Simulation summary

## Ca1 Ge2 Mg1 (Pnma)
DFT-r2SCAN results
calculated bandgap: 0.00 eV

## Co6 O11 Sr1 (P6_3/mmc)
r2SCAN+U results
calculated bandgap: 0.87 eV

## F3 Fe2 N1 (P2_1/c)
r2SCAN+U results
calculated bandgap: 1.89 eV

## AgV2O5 (C2/m)
r2SCAN+U results
calculated bandgap: 0.92 eV

## ZrTi2Se6 (P-31m)
r2SCAN+rVV10 results
calculated bandgap: 0.00 eV

## Ca2SnS4 (Cmcm)
r2SCAN+rVV10 results
calculated bandgap: 1.80 eV
experimental value: Ca2SnS4 (orthorhombic): band gap = 2.32 eV

## Cr1 La3 N6 Ti1 (Cm)
DFT-r2SCAN results
calculated bandgap: 0.00 eV

## Cd2 Se5 Zn3 (I-4m2)
DFT-r2SCAN results
calculated bandgap: 1.38 eV

## Br1 Cl6 Sb1 (C2/m)
G0W0 with spin-orbit coupling results
calculated bandgap: 3.55 eV

## lithium gallium disulfide (Pna2_1)
r2SCANh results
calculated bandgap: 4.33 eV
experimental value: band gap = 4.15 eV (orthorhombic Pna21, single crystal, optical absorption)

## Fe3(PO4)(OH)6·3H2O (Cmc2_1)
r2SCAN+U+rVV10 results
calculated bandgap: 2.34 eV

## Cu1 Ir1 Si2 (P2_1/m)
DFT-r2SCAN results
calculated bandgap: 0.00 eV